First-principles data

According to r²SCAN, HfZr₃SiC₂ (No. 63) has a volume of 16 Å^3/atom. At the r²SCAN level, Cs₂UI₆ (No. 164) shows a volume of 48 Å^3/atom. According to r²SCAN+D3(BJ), Bi3InSe6 (R-3m) (R-3m order with 17% unlike pairs) has a volume of 28 Å^3/atom. According to r²SCAN, Ni₅In (No. 65) (spins ferromagnetic) (remark: doubtful) has a volume of 12 Å^3/atom. According to r²SCAN, PbZr₅C₃Ge₃ (No. 156) has a volume of 21 Å^3/atom. At the MACE-MPA-0 (machine-learned potential) level, IrRu₄Ni₃ (No. 10) shows a volume of 13 Å^3/atom. Experimentally, unstrained CF4 (C2/c) has a volume of 13.28 Å³/atom (diffraction). At the HSE06+D3 level, alpha-CF₄ (No. 15) (+1.5% biaxial strain in the (001) plane) shows a volume of 14 Å^3/atom. At the GGA-PBEsol level, Cs₄NiPtSe₄ (No. 8) shows a volume of 32 Å^3/atom.